PBEsol predicts that 2H-CuYO2 [P63/mmc] has a calculated smallest direct gap of 2.721 eV. MGGAC predicts that GaCuAg2F6 [C2/m] has a calculated smallest direct gap of 1.659 eV. HSE06 predicts that AlInPSb [Pmm2] has a calculated smallest direct gap of 0.875 eV. AM05 predicts that orthorhombic perovskite InBiO3 [Pna21] (+2.4% biaxial strain in the (001) plane, other dimensions held) has a calculated smallest direct gap of 2.871 eV. HSE06 gives Ca2SrNAs [P4/mmm] (on the lattice of SrCa2NSb) a calculated smallest direct gap of 0.999 eV. RS-DDH gives Zn2PBr [I-42d] (-1.5% uniaxial strain along [001], other dimensions held) a calculated smallest direct gap of 3.063 eV. HSE06 predicts that SnBaO3 [C2/m] has a calculated smallest direct gap of 3.971 eV. Measurements on SnBaO3 (cubic perovskite, Pm-3m) find a smallest direct gap of 3.1 eV (single crystal, optical transmission). HSE12 gives Sn2Ti3S5Se5 [P3m1] (at 8 GPa) (remark: doubtful) a calculated smallest direct gap of 0.567 eV. PBEsol predicts that Ca3SeC3 [P-6m2] (-1.5% uniaxial strain along [0001]) has a calculated smallest direct gap of 1.933 eV. r²SCAN+rVV10 predicts that GaSc4N5 [I4/m] has a calculated smallest direct gap of 1.730 eV. r²SCAN+D4 gives ZnSiN2 [R3m] a calculated smallest direct gap of 1.186 eV. r²SCANh predicts that Sn2Si3Ge5 [R3m] (+2.25% shear strain between [0001] and [1-100]) has a calculated smallest direct gap of 0.495 eV, an energy relative to the unstrained cell of 1.747 meV/atom and a shear stress of 1.029 GPa.